Calculated properties

Within rigid-ion Morse (force field), MgZn2O3 in P3m1 (P3m1 order with 17% unlike pairs) is found to have a mean atomic volume of 11.8 A^3/atom. Within PET-MAD-S 1.6+D3(BJ) (machine-learned potential), M'-YTaO4 in P2/c (-1.6% biaxial strain in the (001) plane) is found to have a mean atomic volume of 11.9 A^3/atom. In experiments on unstrained YTaO4 (P2/c), the volume is 12.25 Å³/atom (diffraction).